Calculated properties

[PBEsol] Ti2Hf3WC3 (titanium hafnium tungsten carbide) in P3m1: mean atomic volume = 14 Å^3/atom
[r2SCAN] HgBa2AsSb in P21/m: mean atomic volume = 37 Å^3/atom
[r2SCAN] RbCuO (rubidium copper oxide) in I4/mmm: mean atomic volume = 22 Å^3/atom [experiment: volume = 22.04 Å³/atom (diffraction)]
[r²SCANh+SOC] Ga3InP2Sb2 in P-4m2: mean atomic volume = 26 Å^3/atom
[r2SCAN] IrCdRbBr4Cl2 in C2, +2.4% equibiaxial strain in (100): mean atomic volume = 34 Å^3/atom
[LDA] scheelite-type YVO4 in I41/a, +2% uniaxial strain along [001]: mean atomic volume = 11 Å^3/atom [experiment: unstrained YVO4 (I41/amd): volume = 13.28 Å³/atom (diffraction)]
[r²SCAN+D3(BJ)] RaSrS2 (radium strontium sulfide) in R-3m: mean atomic volume = 31 Å^3/atom
[r²SCAN+rVV10] Re2S3Se in Pm: mean atomic volume = 19 Å^3/atom